Computed values

CoSi [Fm-3m] | GFN1-xTB (tight binding) | atomic volume 13.1 Å^3/atom
WMoGeSi3 [Amm2] | BLYP | atomic volume 14.8 Å^3/atom
Zn6SeTe5 [Cm] | PBEsol | atomic volume 27.0 Å^3/atom
PdPtSn8 [C222], ε_[100] = +1.5%, uniaxial | LAK | atomic volume 26.4 Å^3/atom
ordered Ga0.5Al0.5As [Pmc2_1] | PBEsol | atomic volume 22.8 Å^3/atom
LaRu4P12 [Im-3], -2.4% biaxial strain in the (111) plane | r²SCAN | atomic volume 15.0 Å^3/atom
gamma-CuBr [F-43m], +1% biaxial strain in the (001) plane | r²SCAN | atomic volume 23.0 Å^3/atom; vs lab value: unstrained CuBr (F-43m): volume 23.09 Å³/atom (diffraction)
ordered Ta0.5Nb0.5Ru [P4mm], biaxial ε∥ = +1.5%, (110) plane | PBEsol | atomic volume 15.8 Å^3/atom
Mn3RhN [Pm-3m] | r²SCAN (remark: doubtful: a missing or small moment may come from starting with too little spin, or none) | atomic volume 10.3 Å^3/atom
Hf6ZrN7 [C2/m], biaxial ε∥ = +1.6%, (001) plane | PBE | atomic volume 12.0 Å^3/atom
SrSi2Ge [P4/mmm], at 0.5 GPa | PBE | atomic volume 20.7 Å^3/atom
alpha-quartz germanium oxide [P3_221] | PBE | atomic volume 14.2 Å^3/atom; vs lab value: volume 13.54 Å³/atom (298 K, diffraction)
PtRuNi2Si4 [Pm] | PBE | atomic volume 13.4 Å^3/atom
BaHfIr6Si4 [P6/mmm] | PBEsol | atomic volume 16.2 Å^3/atom
TaVN2 [P4/mmm], at 5 GPa | PET-OMAD-S (machine-learned potential) | atomic volume 9.4 Å^3/atom
ordered CdSe0.5Te0.5 [R3m], biaxial ε∥ = +3%, (0001) plane | bond-order (force field) | atomic volume 31.8 Å^3/atom